Relaxed structures from a DFT study of Cd on Si's site in ZrSiO4 (I41/amd)

They can include metastable forms and reference structures, such as a clean host or a free molecule. Learned potentials proposed many of the starting structures, and made any amorphous part.

A periodic cell (CdO168Si41Zr42, charge +3, atomic moments summing to 0.9 μB), relaxed in r2SCAN with forces of up to 0.17 eV/Å left:
252
Lattice="-13.2452 0 5.988 -6.6226 -13.2452 0 3.3113 3.3113 14.9701" pbc="T T T"
O -4.572 -8.319 0.367
Si -3.311 -4.942 0.742
O -7.075 -10.999 1.18
O -10 -12.801 1.806
O -3.323 -6.167 1.818
O -3.293 -3.732 1.822
O -7.538 -12.071 1.971
Zr -3.333 -1.653 2.244
Cd -5.393 -10.317 2.259
Si -6.618 -4.854 2.266
O -7.838 -8.267 2.611
O -1.198 -1.599 2.64
O -5.441 -8.193 2.656
O -5.405 -1.629 2.678
O -7.841 -11.636 3.187
O -12.067 -11.572 3.328
O -7.837 -4.925 3.322
O -5.393 -4.93 3.317
Zr -10.052 -11.591 3.734
Si -6.688 -8.227 3.76
Zr -9.931 -4.959 3.751
Zr -3.306 -4.937 3.76
Si -6.625 -1.635 3.751
O -9.926 -9.502 4.13
O -9.923 -7.067 4.152
O -3.295 -7.06 4.157
O -9.939 -2.864 4.181
O -3.296 -2.854 4.156
O -3.306 -0.424 4.155
O -6.606 -9.53 4.718
O -13.264 -9.521 4.818
O -13.243 -7.093 4.815
O -6.657 -7.035 4.824
O -6.619 -2.858 4.82
O -6.623 -0.419 4.825
O -0.047 -0.454 4.857
Si -9.919 -8.29 5.221
Zr -13.242 -5.029 5.222
Si -3.302 -1.641 5.24
Zr -13.263 -11.602 5.266
Zr -6.479 -11.641 5.287
Zr -6.624 -4.937 5.258
Si -9.943 -1.651 5.258
O -8.676 -11.579 5.549
O -15.39 -11.624 5.638
O -11.137 -11.583 5.655
O -11.16 -4.979 5.669
O -8.717 -4.963 5.662
O -4.527 -4.955 5.657
O -2.094 -4.948 5.657
O -17.927 -11.598 5.848
O -15.351 -8.261 6.324
O -11.14 -8.302 6.291
O -8.691 -8.296 6.281
O -4.541 -8.286 6.294
O -11.168 -1.657 6.335
O -8.72 -1.656 6.326
O -2.085 -1.665 6.312
O -4.528 -1.642 6.303
Si -16.555 -11.653 6.75
Si -9.861 -11.588 6.683
Zr -13.213 -8.31 6.721
Si -9.934 -4.978 6.736
Si -3.309 -4.955 6.737
Zr -6.614 -1.657 6.747
Zr -6.617 -8.275 6.752
Zr -13.236 -1.856 6.781
O -13.261 -10.385 7.162
O -6.575 -10.37 7.156
O -13.247 -6.235 7.155
O -6.612 -6.185 7.165
O -13.247 -3.819 7.174
O -6.618 -3.748 7.163
O -6.628 0.437 7.162
O 0.052 0.435 7.18
O -16.498 -10.37 7.784
O -9.865 -10.374 7.766
O -9.922 -6.204 7.797
O -3.308 -6.181 7.795
O -9.948 -3.758 7.809
O -3.314 -3.739 7.814
O -9.89 0.413 7.849
O -3.242 0.44 7.761
Si -13.216 -11.599 8.246
Zr -9.914 -8.291 8.217
Zr -3.302 -8.271 8.213
Zr -16.43 -8.186 8.244
Si -6.618 -4.967 8.24
Zr -3.299 -1.646 8.225
Si 0.052 1.663 8.246
Si -13.244 -5.049 8.253
Zr -9.905 -1.682 8.254
O -12.004 -8.303 8.643
O -7.827 -8.282 8.642
O -12.041 -1.609 8.639
O -14.426 -8.283 8.664
O -5.391 -8.276 8.657
O -7.826 -1.67 8.665
O -1.207 -1.659 8.664
O -5.391 -1.644 8.656
O -14.419 -11.596 9.334
O -11.976 -11.594 9.286
O -14.473 -5.004 9.302
O -12.022 -5.007 9.304
O -7.841 -4.965 9.306
O -5.401 -4.963 9.316
O -1.176 1.659 9.304
O 1.264 1.665 9.329
O -18.52 -11.859 9.573
Zr -9.888 -11.589 9.696
Si -13.199 -8.291 9.741
Si -6.615 -8.277 9.724
Zr -9.929 -4.992 9.728
Zr -3.318 -4.948 9.728
Si -6.603 -1.656 9.738
Si 0.009 -1.659 9.743
Si -13.244 -1.637 9.742
Zr -16.461 -11.694 9.878
O -16.596 -9.503 10.12
O -9.929 -9.505 10.132
O -9.939 -7.071 10.14
O -3.295 -7.038 10.123
O -3.296 -0.425 10.133
O -9.95 -2.907 10.16
O -3.308 -2.871 10.17
O -9.868 -0.495 10.197
O -13.224 -9.51 10.804
O -6.621 -9.494 10.8
O -13.232 -7.066 10.801
O -6.634 -7.058 10.796
O -13.237 -2.886 10.775
O -6.602 -2.875 10.81
O -6.61 -0.436 10.812
O 0.022 -0.439 10.817
Si -16.566 -8.293 11.213
Si -9.954 -8.289 11.209
Si -3.303 -8.257 11.166
Zr -13.24 -4.973 11.234
Zr -6.629 -4.962 11.227
Si -3.305 -1.634 11.218
Zr -6.554 1.649 11.243
Zr 0.022 1.652 11.236
Si -9.921 -1.717 11.261
O -4.495 1.673 11.64
O -2.062 1.673 11.639
O -15.269 -11.613 11.707
O -11.156 -4.973 11.65
O -8.715 -4.974 11.653
O -4.537 -4.997 11.683
O -2.101 -4.997 11.693
O 2.107 1.708 11.72
O -17.688 -11.594 11.786
O -4.531 -8.253 12.24
O -15.343 -8.303 12.279
O -11.167 -8.283 12.29
O -8.738 -8.279 12.283
O -11.149 -1.666 12.318
O -8.703 -1.702 12.328
O -4.519 -1.614 12.3
O -2.089 -1.62 12.299
Zr -13.251 -8.284 12.724
Zr -6.688 -8.286 12.689
Si -9.938 -4.966 12.722
Zr -13.242 -1.673 12.745
Zr -6.618 -1.652 12.733
Zr 0.003 -1.658 12.73
Si -3.278 1.7 12.708
Si -3.324 -4.966 12.75
Si -9.834 1.646 12.819
O -6.634 -10.371 13.145
O -13.25 -3.755 13.148
O -6.625 -3.748 13.149
O -13.227 -10.37 13.165
O -13.262 -6.189 13.151
O -6.63 -6.199 13.153
O -6.591 0.436 13.17
O 0.022 0.431 13.164
O -9.915 -10.338 13.79
O -9.944 -6.183 13.795
O -9.938 -3.754 13.803
O -3.325 -3.697 13.786
O -3.288 0.487 13.787
O -16.472 -10.367 13.854
O -3.336 -6.149 13.91
O -9.851 0.422 13.869
Zr -3.378 -8.273 14.01
Zr -9.962 -8.257 14.209
Si -13.26 -4.971 14.226
Si -6.649 -4.97 14.209
Zr -9.922 -1.665 14.249
Zr -3.309 -1.546 14.184
Si -6.604 1.658 14.241
Si 0.015 1.66 14.224
O -5.45 -8.361 14.565
O -14.467 -8.271 14.643
O -12.033 -8.271 14.649
O -7.88 -8.257 14.626
O -12.014 -1.667 14.664
O -7.827 -1.659 14.662
O -5.382 -1.644 14.656
O -1.227 -1.637 14.652
O -14.474 -4.96 15.309
O -12.042 -4.968 15.301
O -7.851 -4.973 15.3
O -5.414 -4.95 15.279
O -7.813 1.653 15.335
O -5.384 1.67 15.31
O -1.204 1.662 15.3
O 1.242 1.674 15.303
Si -13.253 -8.272 15.718
Si -6.658 -8.287 15.677
Zr -9.962 -4.963 15.709
Zr -3.387 -4.68 15.676
Si -6.607 -1.647 15.727
Zr -3.307 1.712 15.716
Zr -9.902 1.654 15.773
O -16.539 -9.492 16.136
O -9.945 -9.474 16.146
O -9.954 -7.04 16.147
O -3.311 -2.757 16.136
O -3.304 -0.357 16.143
O -9.927 -2.882 16.153
O -9.928 -0.432 16.192
O -13.249 -9.486 16.804
O -13.253 -7.058 16.802
O -6.591 -7.072 16.762
O -13.253 -2.876 16.812
O -6.598 -2.875 16.794
O -6.617 -0.434 16.809
Si -9.968 -8.257 17.209
Zr -13.263 -4.962 17.226
Zr -6.671 -4.957 17.203
Si -9.93 -1.669 17.231
Zr -6.614 1.657 17.235
O -8.733 -4.989 17.641
O -11.181 -4.978 17.651
O -8.707 1.707 17.71
O -4.537 1.689 17.659
O -15.354 -8.255 18.276
O -11.174 -8.271 18.292
O -11.146 -1.689 18.308
O -8.71 -1.683 18.304
Zr -13.227 -8.281 18.69
Si -9.955 -4.995 18.708
Si -9.926 1.675 18.782
O -13.281 -6.217 19.177
O -13.287 -3.762 19.167
O -6.656 2.9 19.173
O -9.925 0.417 19.815
O -9.934 2.877 19.933
Si -13.279 -4.985 20.233
O -12.018 -1.66 20.642

A periodic cell (CdO168Si41Zr42, charge -2), relaxed in r2SCAN:
252
Lattice="-13.2452 0 5.988 -6.6226 -13.2452 0 3.3113 3.3113 14.9701" pbc="T T T"
O -4.524 -8.265 0.321
Si -3.313 -4.971 0.75
O -7.004 -13.009 0.754
O -6.65 -10.32 0.919
O -9.893 -12.822 1.793
O -3.311 -6.19 1.822
O -3.328 -3.755 1.826
Cd -6.247 -11.979 2.25
Si -6.625 -4.978 2.237
Zr -3.292 -1.643 2.235
O -7.85 -8.286 2.671
O -5.395 -8.315 2.7
O -5.393 -1.656 2.669
O -1.236 -1.674 2.671
O -12.038 -11.597 3.33
O -7.844 -4.961 3.316
O -5.409 -4.958 3.317
O -7.9 -11.552 3.574
O -5.21 -11.203 3.732
Si -6.634 -8.28 3.744
Zr -9.932 -4.974 3.74
Zr -3.322 -4.959 3.735
Si -6.608 -1.656 3.743
Zr -9.83 -11.583 3.798
O -9.954 -9.478 4.189
O -9.934 -7.046 4.18
O -3.323 -7.03 4.185
O -9.919 -2.883 4.164
O -3.315 -2.881 4.175
O -3.323 -0.444 4.171
O -13.254 -9.504 4.819
O -13.243 -7.072 4.813
O -6.621 -7.027 4.794
O -6.616 -2.873 4.816
O -6.622 -0.442 4.82
O 0.032 -0.431 4.809
O -6.701 -9.417 4.902
Zr -13.236 -11.593 5.231
Zr -13.248 -4.997 5.245
Zr -6.627 -4.964 5.23
Si -9.926 -1.657 5.23
Si -3.314 -1.656 5.24
Zr -6.632 -11.53 5.27
Si -9.945 -8.263 5.254
O -17.776 -11.623 5.668
O -15.337 -11.606 5.683
O -11.181 -11.587 5.705
O -11.156 -4.969 5.664
O -8.718 -4.957 5.67
O -4.539 -4.955 5.667
O -2.093 -4.957 5.667
O -8.731 -11.571 5.803
O -15.332 -8.272 6.304
O -11.167 -8.266 6.326
O -4.521 -8.281 6.323
O -8.739 -8.246 6.344
O -11.145 -1.663 6.294
O -4.53 -1.655 6.32
O -8.713 -1.635 6.312
O -2.093 -1.65 6.313
Zr -13.265 -1.679 6.605
Zr -13.256 -8.292 6.744
Zr -6.633 -8.263 6.738
Si -9.94 -4.956 6.739
Si -3.317 -4.959 6.732
Zr -6.622 -1.647 6.737
Si -16.563 -11.579 6.753
Si -9.982 -11.579 6.792
O -13.25 -3.783 7.148
O -13.242 -10.369 7.173
O -6.627 -10.346 7.202
O -13.247 -6.21 7.167
O -6.634 -6.174 7.154
O -6.637 -3.734 7.161
O -6.619 0.434 7.175
O -0.023 0.424 7.191
O -16.537 -10.349 7.808
O -9.946 -6.17 7.819
O -3.319 -6.178 7.804
O -9.944 -3.733 7.808
O -3.317 -3.739 7.803
O -10.002 0.455 7.841
O -9.987 -10.356 7.862
O -3.359 0.441 7.858
Si -13.236 -11.588 8.243
Zr -16.574 -8.29 8.245
Zr -9.943 -8.268 8.247
Zr -3.31 -8.276 8.247
Si -13.253 -4.982 8.23
Si -6.636 -4.957 8.226
Zr -9.948 -1.635 8.232
Zr -3.312 -1.644 8.238
Si 0 1.656 8.239
O -12.04 -1.587 8.627
O -14.465 -8.265 8.656
O -12.028 -8.274 8.675
O -7.85 -8.266 8.668
O -5.402 -8.269 8.665
O -5.409 -1.654 8.661
O -1.224 -1.662 8.655
O -7.853 -1.644 8.66
O -14.437 -11.586 9.325
O -12.015 -11.584 9.319
O -14.469 -4.973 9.306
O -12.034 -4.972 9.305
O -7.855 -4.958 9.3
O -5.414 -4.962 9.289
O 1.232 1.649 9.294
O -1.218 1.658 9.317
Si -13.255 -8.271 9.737
Si -6.625 -8.277 9.732
Zr -9.946 -4.958 9.729
Zr -3.316 -4.956 9.707
Si -0.002 -1.661 9.722
Si -13.253 -1.643 9.712
Si -6.631 -1.648 9.729
Zr -9.931 -11.581 9.753
Zr -16.54 -11.561 9.86
O -3.314 -7.053 10.144
O -3.316 -2.86 10.138
O -16.436 -9.458 10.193
O -9.931 -9.488 10.176
O -9.939 -7.048 10.164
O -9.958 -2.871 10.155
O -9.927 -0.438 10.173
O -3.307 -0.429 10.17
O -13.248 -9.486 10.815
O -6.628 -9.502 10.796
O -13.254 -7.05 10.808
O -6.633 -7.052 10.796
O -13.23 -2.869 10.783
O -6.637 -2.87 10.796
O -6.618 -0.433 10.806
O -0.003 -0.443 10.792
Zr -13.225 -11.583 11.226
Si -9.937 -8.266 11.239
Si -3.308 -8.274 11.222
Si -16.538 -8.245 11.248
Zr -13.253 -4.956 11.223
Zr -6.631 -4.961 11.217
Si -9.935 -1.657 11.237
Si -3.312 -1.655 11.23
Zr 0.007 1.65 11.214
O -8.727 -4.959 11.644
O -4.541 -4.907 11.598
O -2.094 -4.915 11.6
O -15.288 -11.588 11.711
O -11.162 -4.967 11.652
O -4.52 1.657 11.66
O -2.085 1.661 11.66
O -17.748 -11.672 11.846
O -11.159 -8.268 12.306
O -8.72 -8.271 12.31
O -4.551 -8.274 12.26
O -15.329 -8.231 12.334
O -11.143 -1.657 12.32
O -8.709 -1.666 12.303
O -4.536 -1.658 12.294
O -2.089 -1.665 12.294
Zr -13.243 -8.269 12.735
Zr -6.632 -8.273 12.726
Si -9.941 -4.973 12.722
Si -3.318 -4.921 12.669
Zr -6.618 -1.654 12.725
Zr -0.005 -1.665 12.717
Zr -13.242 -1.632 12.711
Si -3.301 1.65 12.734
Si -9.868 1.636 12.804
O -6.608 -10.384 13.141
O -13.236 -6.177 13.145
O -6.654 -6.166 13.119
O -13.242 -3.736 13.139
O -6.633 -3.74 13.139
O -0.035 0.422 13.116
O -13.213 -10.362 13.154
O -6.596 0.436 13.153
O -3.329 -6.172 13.657
O -16.484 -10.369 13.846
O -9.935 -10.371 13.798
O -9.941 -6.194 13.793
O -9.936 -3.758 13.796
O -3.313 -3.725 13.759
O -3.305 0.427 13.797
O -9.823 0.416 13.869
Zr -9.934 -8.285 14.235
Zr -3.363 -8.273 14.19
Si -13.241 -4.955 14.213
Si -6.638 -4.963 14.212
Zr -9.929 -1.675 14.236
Zr -3.308 -1.677 14.238
Si -0.019 1.63 14.201
Si -6.594 1.659 14.218
O -5.48 -8.2 14.564
O -12.024 -1.662 14.644
O -7.837 -1.675 14.65
O -5.404 -1.66 14.642
O -1.215 -1.653 14.64
O -14.462 -8.269 14.656
O -12.027 -8.273 14.651
O -7.872 -8.287 14.67
O -14.465 -4.962 15.275
O -12.025 -4.962 15.29
O -7.858 -4.972 15.284
O -5.425 -4.955 15.278
O 1.19 1.526 15.259
O -7.806 1.664 15.291
O -5.38 1.652 15.295
O -1.234 1.664 15.277
Si -13.244 -8.277 15.727
Si -6.619 -8.271 15.72
Zr -3.32 -5.08 15.666
Zr -9.932 -4.986 15.721
Si -6.616 -1.671 15.72
Zr -9.91 1.635 15.719
Zr -3.298 1.651 15.725
O -9.949 -7.068 16.15
O -9.936 -2.902 16.144
O -3.309 -2.872 16.134
O -9.942 -0.475 16.146
O -3.312 -0.431 16.149
O -16.548 -9.505 16.153
O -9.95 -9.503 16.151
O -13.242 -9.502 16.789
O -13.241 -7.053 16.791
O -6.622 -7.056 16.794
O -13.244 -2.881 16.782
O -6.622 -2.886 16.794
O -6.61 -0.448 16.786
Si -9.935 -8.286 17.232
Zr -13.248 -4.971 17.21
Zr -6.607 -4.989 17.219
Si -9.937 -1.686 17.22
Zr -6.601 1.649 17.202
O -11.155 -4.976 17.642
O -8.715 -4.975 17.639
O -8.69 1.541 17.568
O -11.148 1.58 17.591
O -4.518 1.65 17.644
O -15.322 -8.254 18.257
O -11.171 -8.282 18.291
O -11.159 -1.69 18.287
O -8.713 -1.686 18.285
Si -9.909 1.584 18.634
Zr -13.261 -8.285 18.729
Si -9.932 -4.98 18.711
O -13.253 -6.187 19.137
O -13.247 -3.753 19.127
O -6.619 2.861 19.116
O -9.846 2.842 19.591
O -9.931 0.381 19.728
Si -13.246 -4.967 20.21
O -12.029 -1.667 20.632

A periodic cell (CdO64Si15Zr16, charge +3, net moment 1 μB), relaxed in HSE06 with forces of up to 0.14 eV/Å left:
96
Lattice="6.6226 -6.6226 5.988 6.6226 6.6226 5.988 -6.6226 -6.6226 5.988" pbc="T T T"
O -1.208 -1.592 2.618
O 1.188 -1.605 2.621
Si -0.01 -1.634 3.728
Zr 3.369 1.539 3.875
O 3.28 -2.924 4.142
O 3.36 -0.511 4.187
O -0.007 -2.875 4.777
O -0.048 -0.459 4.838
Zr -0.009 -4.954 5.243
Si 3.298 -1.731 5.24
O 4.485 -5.057 5.561
O -2.145 -5.009 5.621
O 2.058 -4.977 5.632
O 4.598 1.626 5.702
O -4.671 -4.986 5.816
O 2.177 1.632 5.788
O 2.092 -1.696 6.325
O 4.526 -1.713 6.305
Si -3.311 -5.038 6.734
Si 3.28 -5.006 6.686
Zr 0.002 -1.663 6.711
Zr 6.547 -1.406 6.676
Si 3.407 1.635 6.81
Zr 6.617 4.817 6.755
O -0.04 -3.745 7.139
O 6.636 0.508 7.125
O 6.633 2.869 7.148
O -0.023 -6.188 7.155
O 6.194 -4.443 7.173
O -3.271 -6.221 7.829
O 3.257 -6.208 7.789
O -3.262 -3.758 7.769
O 3.34 -3.796 7.78
O 5.717 -5.437 7.937
O 3.401 0.41 7.863
O 3.406 2.858 7.862
Zr -3.303 -8.305 8.217
Zr 3.284 -8.299 8.232
Si -0.032 -4.963 8.207
Cd 7.867 -3.694 8.228
Zr 3.281 -1.687 8.241
Si 6.633 1.681 8.25
O 5.41 -1.651 8.592
O 7.798 -1.592 8.622
O -1.216 -8.335 8.657
O 1.205 -8.321 8.668
O -1.185 -1.59 8.684
O 1.22 -1.618 8.681
O 5.408 -5.023 9.112
O -1.204 -4.953 9.321
O 1.193 -4.945 9.284
O 7.851 1.641 9.288
O 5.424 1.656 9.31
O 7.968 -5.22 9.56
Si -0.01 -8.301 9.733
Zr 3.199 -4.997 9.703
Si 6.56 -1.613 9.736
Zr 3.35 1.634 9.734
Zr 9.907 1.639 9.681
Si 0.025 -1.612 9.767
O 3.271 -7.088 10.147
O 3.308 -2.889 10.12
O 9.905 -2.891 10.119
O 9.922 -0.46 10.119
O 3.294 -9.526 10.174
O 3.289 -0.452 10.168
O 6.628 -2.906 10.7
O -0.016 -7.038 10.773
O 0.008 -2.861 10.804
O 6.589 -0.429 10.813
O -0.022 -9.475 10.894
O 0.003 -0.428 10.922
Zr -0.049 -11.582 10.985
Si 3.279 -8.302 11.236
Zr 6.777 -5.014 11.229
Zr 0.026 -4.928 11.168
Si 3.301 -1.684 11.223
Si 9.921 -1.682 11.211
O 4.56 -4.972 11.519
O 2.107 -4.971 11.618
O 2.051 -8.32 12.323
O 4.511 -8.269 12.309
O 2.079 -1.68 12.299
O 4.527 -1.693 12.289
O 8.709 -1.682 12.297
O 11.153 -1.669 12.281
Si 3.379 -4.958 12.647
Zr 6.615 -1.656 12.72
O 6.67 -6.197 13.114
O 6.668 -3.747 13.084
O 3.353 -6.176 13.741
O 3.34 -3.764 13.749
Si 6.664 -4.959 14.14
Zr 3.432 -8.199 14.219
O 5.431 -4.961 15.207
O 7.851 -4.957 15.261

A periodic cell (CdO64Si15Zr16, charge +2), relaxed in HSE06 with forces of up to 0.60 eV/Å left:
96
Lattice="6.6226 -6.6226 5.988 6.6226 6.6226 5.988 -6.6226 -6.6226 5.988" pbc="T T T"
O -1.202 -1.609 2.614
O 1.194 -1.62 2.628
O 1.383 1.373 3.583
Si -0.01 -1.639 3.729
Zr 3.38 1.543 3.891
O 3.287 -2.931 4.154
O 3.36 -0.519 4.18
O -0.005 -2.88 4.778
O -0.062 -0.466 4.835
Zr 0.013 -4.96 5.242
Si 3.285 -1.728 5.241
O 4.483 -5.103 5.549
O -2.124 -5.009 5.616
O 2.079 -4.99 5.637
O 4.603 1.615 5.712
O -4.649 -5.002 5.828
O 2.173 1.643 5.793
O 2.075 -1.684 6.319
O 4.504 -1.686 6.312
Si -3.282 -5.048 6.734
Si 3.311 -5.015 6.699
Zr -0.006 -1.653 6.723
Zr 6.528 -1.501 6.689
Si 3.402 1.635 6.812
Zr 6.619 4.802 6.759
O 6.121 -4.043 7.047
O -0.009 -6.185 7.147
O -0.027 -3.743 7.147
O 6.649 0.452 7.136
O 6.643 2.839 7.147
O -3.248 -6.234 7.825
O 3.261 -6.214 7.8
O -3.237 -3.771 7.774
O 3.296 -3.779 7.76
O 5.695 -5.216 7.884
O 3.384 0.413 7.869
O 3.413 2.859 7.865
Cd 7.862 -3.822 8.149
Zr -3.296 -8.311 8.22
Zr 3.292 -8.292 8.238
Si -0.006 -4.966 8.213
Zr 3.277 -1.689 8.246
Si 6.637 1.639 8.243
O -1.212 -8.316 8.644
O 7.801 -1.665 8.624
O 5.395 -1.621 8.622
O 1.214 -8.298 8.657
O -1.195 -1.592 8.696
O 1.212 -1.609 8.688
O 5.388 -4.857 9.145
O -1.184 -4.97 9.325
O 1.215 -4.957 9.287
O 5.428 1.639 9.306
O 7.857 1.63 9.287
Si -0.004 -8.284 9.716
Zr 3.268 -4.987 9.692
Si 6.575 -1.629 9.734
Zr 3.345 1.633 9.734
Zr 9.919 1.625 9.686
Si 0.017 -1.607 9.78
O 3.295 -2.881 10.122
O 9.927 -2.902 10.129
O 9.905 -0.477 10.115
O 3.295 -9.527 10.177
O 3.291 -7.09 10.151
O 3.279 -0.445 10.179
O 6.636 -2.891 10.739
O -0.016 -9.471 10.844
O -0.017 -7.053 10.787
O 0.008 -2.866 10.81
O 6.618 -0.433 10.806
O 0.005 -0.427 10.938
Zr -0.066 -11.555 11.04
Si 3.281 -8.303 11.239
Zr 0.049 -4.958 11.174
Zr 6.756 -5.011 11.184
Si 3.298 -1.681 11.226
Si 9.928 -1.69 11.213
O 4.568 -4.972 11.536
O 2.118 -4.975 11.625
O 2.055 -8.33 12.321
O 4.51 -8.281 12.316
O 2.081 -1.685 12.309
O 4.529 -1.692 12.284
O 8.721 -1.689 12.301
O 11.159 -1.671 12.283
Si 3.382 -4.967 12.656
Zr 6.622 -1.666 12.711
O 6.663 -6.193 13.117
O 6.666 -3.745 13.097
O 3.355 -6.187 13.746
O 3.347 -3.771 13.756
Zr 3.409 -8.221 14.219
Si 6.667 -4.959 14.152
O 5.434 -4.964 15.224
O 7.852 -4.953 15.279

A periodic cell (CdO64Si15Zr16, charge +1, net moment 1 μB), relaxed in HSE06:
96
Lattice="6.6226 -6.6226 5.988 6.6226 6.6226 5.988 -6.6226 -6.6226 5.988" pbc="T T T"
O 1.188 -1.61 2.638
O -1.211 -1.692 2.651
Si -0.007 -1.665 3.749
O 1.396 1.338 3.672
Zr 3.374 1.574 3.893
O 3.292 -2.912 4.146
O 3.347 -0.502 4.167
O 0.019 -2.905 4.793
O -0.059 -0.501 4.874
Zr 0.019 -4.966 5.231
Si 3.272 -1.707 5.233
O 4.507 -5.081 5.591
O -2.114 -4.972 5.643
O 2.096 -4.958 5.649
O 4.597 1.628 5.717
O -4.608 -5.013 5.762
O 2.17 1.666 5.833
O 2.07 -1.691 6.327
O 4.485 -1.631 6.291
Zr 6.552 -1.613 6.573
Si -3.299 -5.021 6.739
Si 3.328 -5 6.715
O 6.32 -3.627 6.751
Zr -0.008 -1.655 6.76
Si 3.408 1.645 6.83
Zr 6.612 4.822 6.767
O -0.01 -6.16 7.117
O 6.649 0.436 7.131
O -0.019 -3.73 7.157
O 6.644 2.843 7.16
O -3.276 -6.222 7.813
O 3.228 -6.203 7.803
O -3.347 -3.774 7.804
O 3.365 -3.782 7.797
O 3.386 0.423 7.881
O 3.425 2.87 7.877
O 5.814 -5.756 8.144
Zr -3.306 -8.293 8.21
Zr 3.299 -8.284 8.226
Si -0.013 -4.958 8.209
Cd 7.633 -4.021 8.186
Zr 3.305 -1.675 8.241
Si 6.638 1.61 8.236
O -1.223 -8.202 8.557
O 1.221 -8.18 8.559
O 7.828 -1.737 8.627
O 5.387 -1.638 8.618
O -1.205 -1.58 8.709
O 1.21 -1.594 8.707
O 5.399 -5.245 9.263
O -1.197 -4.958 9.31
O 1.205 -4.949 9.287
O 5.434 1.625 9.317
O 7.859 1.62 9.292
Si -0.001 -8.169 9.602
Zr 3.238 -4.991 9.707
Si 6.587 -1.662 9.695
Zr 9.93 1.631 9.701
Si 0.008 -1.567 9.801
Zr 3.333 1.637 9.753
O 3.306 -7.086 10.145
O 3.291 -2.891 10.125
O 9.965 -2.899 10.143
O 9.904 -0.468 10.122
O 3.283 -9.515 10.166
O 3.287 -0.449 10.175
O 0.016 -9.412 10.595
O -0.014 -7.004 10.732
O 6.6 -2.937 10.702
O -0.001 -2.844 10.824
O 6.634 -0.466 10.784
O -0.001 -0.398 10.968
Zr -0.056 -11.421 11.096
Si 3.299 -8.297 11.232
Zr 6.748 -5.036 11.245
Zr 0.037 -4.949 11.203
Si 3.289 -1.684 11.218
Si 9.94 -1.681 11.211
O 2.111 -4.972 11.631
O 4.553 -4.971 11.564
O 2.075 -8.288 12.294
O 4.515 -8.31 12.323
O 2.078 -1.686 12.31
O 4.521 -1.695 12.264
O 8.721 -1.708 12.271
O 11.155 -1.65 12.303
Si 3.366 -4.969 12.676
Zr 6.62 -1.653 12.662
O 6.651 -6.177 13.146
O 6.65 -3.726 13.118
O 3.348 -6.189 13.761
O 3.334 -3.764 13.765
Zr 3.356 -8.25 14.217
Si 6.657 -4.936 14.186
O 5.42 -4.941 15.242
O 7.863 -4.94 15.275

A periodic cell (CdO64Si15Zr16, net moment 2 μB), relaxed in HSE06 with forces of up to 0.33 eV/Å left:
96
Lattice="6.6226 -6.6226 5.988 6.6226 6.6226 5.988 -6.6226 -6.6226 5.988" pbc="T T T"
O -1.22 -1.631 2.683
O 1.199 -1.625 2.66
Zr 3.347 1.653 3.723
Si 0 -1.651 3.757
O 3.314 -2.859 4.161
O 3.315 -0.434 4.168
O 0 -2.899 4.799
O 0.061 -0.503 4.901
Zr -0.002 -4.972 5.236
Si 3.319 -1.653 5.24
O -4.471 -5.037 5.57
O 4.517 1.659 5.647
O -2.075 -4.972 5.672
O 2.108 -4.95 5.68
O 4.55 -4.932 5.671
O 2.068 1.653 5.676
O 2.12 -1.698 6.34
O 4.544 -1.646 6.299
Zr 6.652 -1.597 6.622
Si -3.323 -4.974 6.714
Si 3.332 -4.984 6.746
Zr 0.008 -1.678 6.743
Si 3.301 1.65 6.729
Zr 6.619 4.924 6.748
O 6.976 -3.585 6.757
O 6.624 -6.23 6.883
O 0.011 -6.178 7.126
O 0.01 -3.752 7.145
O 6.605 0.451 7.159
O 6.611 2.864 7.178
O -3.348 -6.174 7.811
O 3.308 -6.208 7.802
O -3.345 -3.754 7.788
O 3.323 0.425 7.797
O 3.316 2.861 7.808
O 3.43 -3.787 7.85
Zr -3.328 -8.268 8.23
Zr 3.304 -8.282 8.226
Si 0.004 -4.971 8.21
Cd 6.162 -4.511 8.23
Zr 3.319 -1.67 8.23
Si 6.62 1.645 8.249
O -1.238 -8.179 8.587
O 1.209 -8.22 8.584
O 5.436 -1.784 8.608
O -1.212 -1.668 8.651
O 1.223 -1.674 8.663
O 7.857 -1.658 8.657
O -1.215 -4.961 9.281
O 1.197 -4.957 9.301
O 5.402 1.64 9.314
O 7.826 1.637 9.333
Si -0.014 -8.196 9.639
O 7.878 -4.98 9.576
O 5.234 -5.325 9.702
Si -0.002 -1.652 9.73
Si 6.633 -1.683 9.713
Zr 3.327 1.64 9.716
Zr 3.246 -5.003 9.836
Zr 9.928 1.66 9.764
O 3.242 -7.093 10.149
O 9.961 -2.878 10.135
O 3.349 -0.471 10.119
O 3.31 -9.514 10.151
O 3.294 -2.895 10.16
O 9.955 -0.442 10.174
O -0.041 -9.438 10.636
O 0.003 -7.009 10.753
O -0.01 -2.868 10.812
O 6.582 -2.901 10.787
O 6.598 -0.459 10.779
O -0.005 -0.419 10.782
Zr 0.053 -11.513 11.131
Si 3.321 -8.295 11.223
Zr -0.026 -4.947 11.224
Si 3.302 -1.67 11.219
Si 9.945 -1.674 11.224
Zr 6.539 -5.027 11.316
O 2.035 -4.978 11.694
O 4.464 -4.933 11.813
O 4.54 -8.285 12.296
O 2.119 -8.214 12.297
O 2.084 -1.665 12.29
O 4.508 -1.666 12.298
O 8.713 -1.683 12.273
O 11.15 -1.69 12.313
Zr 6.611 -1.657 12.683
Si 3.222 -4.96 12.808
O 6.605 -6.194 13.178
O 6.6 -3.735 13.156
O 3.247 -6.183 13.864
O 3.204 -3.736 13.86
Zr 3.308 -8.278 14.221
Si 6.602 -4.953 14.218
O 7.843 -4.956 15.258
O 5.384 -4.949 15.279
